Calculated properties

DFT-PBEsol gives Ta3WN4 (Imm2) (+1% biaxial strain in the (010) plane) a calculated band gap of 0.00 eV.

DFT (LDA) predicts that rhombohedral GeHfMg2O6 (R3) has a crystallographic density D_x of 6.434 g/cm3, an average nearest-neighbor distance of 1.941 Å, a cell parameter a of 5.093 Å, a c lattice constant of 13.64 Å and an avg. NN distance at the Hf site (6 neighbors) of 2.071 Å.

DFT-PBEsol gives orthorhombic AlO4Ta (Pbcn) (-1% biaxial strain in the (010) plane) a strain energy E_s of 3.038 meV/atom and a direction-averaged in-plane stress σ_ip (positive for tension) of -4.556 GPa.

revTPSS gives NbNiAl2 (I-4m2) a volume per atom of 14.5 Å³ per atom.

Stillinger-Weber (force field) gives tetragonal ordered ZnS0.5Se0.5 (P-4m2) (at 3 GPa) an enthalpy difference with respect to the P3m1 structure of 3.18 meV/atom.

MACE-MPA-0 (machine-learned potential) predicts that trigonal C2SiW (P3m1) (remark: without LO-TO splitting) has a highest phonon wavenumber at q = 0 (without LO–TO splitting) of 741 cm^-1.

DFT-PBE gives 1T-TiTe2 (P-3m1) a density of states within about 0.2 eV of the Fermi energy of 0.480 states/eV per atom and an average Fermi velocity of 4.276 10⁵ m/s.

DFT-PBEsol predicts that orthorhombic Li3O4V (Pmn21) (+1.5% biaxial strain in the (001) plane) has a volume per atom of 10.7 Å³ per atom. Measurements on unstrained Li3O4V (Pmn21) find a volume of 10.65 Å³/atom (diffraction).

PBE+D3(BJ) gives hexagonal ordered In0.5Ga0.5Se (P63mc) a cell parameter a of 3.892 Å, a c lattice constant of 16.41 Å, a crystallographic density D_x of 5.282 g/cm3 and an average nearest-neighbor distance of 2.571 Å.

DFT-PBEsol gives perovskite H3KMg (+1.5% biaxial strain in the (001) plane) a crystallographic density D_x of 1.725 g/cm3, an average nearest-neighbor distance of 2.157 Å, a shortest H nearest-neighbour distance of 1.970 Å, a distance from H to its farthest first-shell neighbor of 2.014 Å and an out-of-plane strain ε_⊥ for the (001) orientation of -0.751 %.

rVV10 gives monoclinic ordered MoS0.25Se1.75 (Pm) a hole effective mass (harmonic mean over directions) of 0.965 m0.

PBE+U predicts that DyGdNi2B8 (I4/mmm) has an enthalpy of formation of -0.57 eV atom⁻¹.

MACE-MPA-0 (machine-learned potential) predicts that trigonal Al2Ga4N5P (P3m1) has a bulk elastic modulus of 129 GPa.

SevenNet-0 (machine-learned potential) predicts that RbThCuS3 (Cmcm) has an enthalpy of formation of -1.48 eV atom⁻¹.

DFT-PBEsol predicts that monoclinic Mo3NiTi2 (Cm) has a density of states within about 0.2 eV of the Fermi energy of 1.161 states/eV per atom.

AM05 predicts that HgGaSeTe (C2) has a calculated smallest direct gap of 1.246 eV.

HSE06@PBE predicts that monoclinic H2KO3PTe (Cm) (+2.4% uniaxial strain along [010], other dimensions held) has a calculated smallest direct gap of 4.121 eV.

DFT-PBEsol predicts that cubic Ag2Na (Fd-3m) has a cell parameter a of 7.848 Å, a crystallographic density D_x of 6.561 g/cm3 and an average nearest-neighbor distance of 2.934 Å. Experimentally, it has a = 7.91 Å (MgCu2 type).

DFT (LDA) predicts that tetragonal KMgSb (P4/nmm) (-4.5% biaxial strain in the (110) plane) has an average electron effective mass of 0.27 m0.

PBE+U gives cubic F6Mg2Ni2O (Fd-3m) a volume per atom of 11.2 Å³ per atom.

DFT-PBE gives rhombohedral BiLi2NbO6 (R3) (remark: doubtful: it includes the strain energy of another functional's geometry) an enthalpy of formation of -1.84 eV atom⁻¹.

SevenNet-l3i5+D3(BJ) (machine-learned potential) gives hexagonal MoS2Se2W (P-6m2) a bulk elastic modulus of 58 GPa.

DFT-PBE predicts that Ag2Cu3NiSn2 (R3m) (at 1.5 GPa) has a volume per atom of 15.9 Å³ per atom.

DFT-PBEsol gives trigonal InN3Sc2 (P-3m1) a bulk elastic modulus of 199 GPa.

PET-OMat-S+D3(BJ) (machine-learned potential) predicts that monoclinic GeN4Si2 (Pm) (-2.4% biaxial strain in the (100) plane) has a volume per atom of 10.7 Å³ per atom.

hybrid DFT (HSE06) predicts that trigonal CrCuS2 (P-3m1) has a largest local magnetic moment (spin contribution) of 2.874 μB. When CrCuS2 (R3m) is measured, the ordered moment is 2.37 μB (for Cr, by neutron diffraction).

DFT-PBE predicts that monoclinic ordered Ge0.5Si0.5O2 (P21) has a calculated band gap of 3.97 eV.

DFT (LDA) gives CdS (P-6m2) (remark: doubtful: it includes the strain energy of another functional's geometry) an energy relative to wurtzite of 288.4 meV/atom.

Tersoff (force field) gives monoclinic CSi7 (Cm) (+0.75% biaxial strain in the (001) plane) a strain energy E_s of 1.075 meV/atom and a direction-averaged in-plane stress σ_ip (positive for tension) of 1.341 GPa.

LAK gives brookite O2Ti a calculated band gap of 2.82 eV. Experimentally, it has a band gap of 3.14 eV (brookite).

GFN1-xTB (tight binding) gives willemite-II N4Si3 (-1% biaxial strain in the (001) plane) a calculated smallest direct gap of 4.847 eV. As measured, unstrained N4Si3 (cubic spinel, Fd-3m) has a band gap of 4.8 eV (powder, soft X-ray absorption and emission spectroscopy).

DFT (LDA) predicts that orthorhombic Fe2MnPt (Pmm2) (+1.5% uniaxial strain along [010]) has a density of states within about 0.2 eV of the Fermi energy of 0.897 states/eV per atom, a spin polarisation in the vicinity of the Fermi level of -9.04 % and a largest local magnetic moment (spin contribution) of 3.242 μB.